We ran r²SCAN+rVV10 on C15 LaPt2 and found that its net moment is 0.00 μB per atom.
We ran HSE06 on Sr5Ca3Si4 (space group Pm) and found that its calculated band gap is 0.83 eV.
When Li2InGe (space group Fm-3m) is calculated with r2SCAN, the energy of formation is -0.27 eV per atom.
When InAlO2 (space group I-42d) is calculated with an optimally tuned hybrid with spin-orbit coupling, the calculated band gap is 2.58 eV.
When AlHgS2 (space group Pbam, orthorhombic) is calculated with r²SCAN+rVV10, the net moment is 0.00 μB per atom.
We ran r²SCAN+rVV10 on AlF6LiNa2 (space group R3, rhombohedral) and found that its volume is 11.0 Å³ per atom. As measured, AlF6LiNa2 (P21/c) has a volume of 10.63 Å³/atom (293 K, diffraction).
We ran r2SCAN on BaCd2Tl2 (space group I4/mmm, tetragonal) and found that its density is 8.38 g/cm³, its energy above competing phases is 14 meV/atom, its cohesive energy is 2.00 eV/atom and its states at Fermi level is 0.49 per eV per atom.
When ThZn2 (space group P6/mmm, hexagonal) is calculated with r2SCAN, the net moment is 0.00 μB per atom.
When Cl3MgTl (space group P63/mmc, hexagonal) is calculated with r²SCAN+rVV10, the volume is 24.4 Å³ per atom.
We ran r²SCAN+rVV10 on HgS4W2 (space group P-6m2, hexagonal) and found that its net moment is 0.00 μB per atom.
We ran r²SCAN, from the optical spectrum on NiHgIn4 (space group Cmmm) and found that its plasma energy of the free electrons is 3.89 eV.
We ran r2SCAN on NaCl-type SbSc and found that its phonon-limited resistivity at 300 K along the best direction in r2SCAN is 16.82 μΩ cm.
When ClMg2NaSe2 (space group Cmc21, orthorhombic) is calculated with r2SCAN, the energy of formation is -1.58 eV per atom.
We ran HSE06+D3 on LiSrSb (space group Pnma) and found that its calculated band gap is 1.06 eV.
When ThNBr (space group P4/nmm) is calculated with r²SCAN+rVV10, the lowest optical vibration at Γ is 79 cm⁻¹, the highest vibration at Γ, with the longitudinal shift is 630 cm⁻¹ and the least principal static permittivity is 11.20.
When NaPd2Tl3 (space group P6/mmm) is calculated with r2SCAN, the net moment is 0.00 μB per atom.
When Cs2TeO4 (space group P4122) (temperature: 300) is calculated with Boltzmann equation in PET-MAD, on a structure that the potential relaxed and DFT didn't, the share of the lattice thermal conductivity that is tunnelling between modes at 300 K by the Boltzmann equation in a learned potential is 25 %, the share of the heat-carrying phonons' scattering that is by four-phonon collisions at 300 K by the Boltzmann equation in a learned potential is 9 % and the free path beyond which half of the heat is carried at 300 K by the Boltzmann equation in a learned potential is 3.7 nm.
We ran r2SCAN on LiAl(SO4)2 (space group C2/m) and found that its volume is 10.8 Å³ per atom.
We ran r2SCAN on LiPd5Se (space group P4/mmm, tetragonal) and found that its volume is 15.6 Å³ per atom.
We ran r2SCAN on Ba3C3N3Rh (space group P63/m, hexagonal) and found that its energy of formation is -0.74 eV per atom.
When Cl6I2Sn (space group P-1, triclinic) (element: Sn) is calculated with r²SCAN, calibrated, the isomer shift of ¹¹⁹Sn is 0.96 mm/s.
We ran r²SCAN+rVV10 on FeRbSe2 (space group P42/mmc, tetragonal) and found that its volume is 26.7 Å³ per atom.
We ran PBEsol on ScTa2C3 (space group P-3m1) and found that its density is 10.88 g/cm³ and its states at Fermi level is 0.25 per eV per atom.
We ran r2SCAN on BeCrOs2 (space group Fm-3m, cubic) (remark: the magnetic order is undecided) and found that its largest atomic moment is 0.50 μB, its magnetisation is 0.09 T, its size of the spin polarisation at Fermi level is 48 % and its lead of parallel spins over the best other order is 0.0 meV per magnetic atom.
When BeO2Ra (space group Cmce, orthorhombic) is calculated with r2SCAN, the energy above competing phases is -43 meV/atom.
When BiCl5Hg2 (space group Pmc21, orthorhombic) is calculated with r2SCAN (remark: without LO-TO splitting), the top optical phonon is 287 cm⁻¹.
We ran r²SCAN+rVV10 on Cl6CuRb2Rh (space group P-3m1, trigonal) (remark: without LO-TO splitting) and found that its top optical phonon is 307 cm⁻¹.
We ran r²SCAN with independent particles and HSE06's gap, where absorption reaches 1 per μm on BF4In (space group Pnma, orthorhombic) and found that its photon energy at which absorption reaches 1 per μm is 5.51 eV.
We ran linear response in PBEsol on AlLa3O (space group Pm-3m, cubic) and found that its electron-phonon coupling λ is 0.30.
We ran HSE06 on Na6SnO5 (space group I4mm) and found that its energy of formation is -1.47 eV per atom.
When Ge3Hf (space group Cmcm, orthorhombic) is calculated with LDA, the energy of formation is -0.36 eV per atom.
When AlCsF6Rb2 (space group P4/nmm, tetragonal) is calculated with r2SCAN, the density is 4.13 g/cm³, the energy above competing phases is 7 meV/atom and the cohesive energy is 4.53 eV/atom.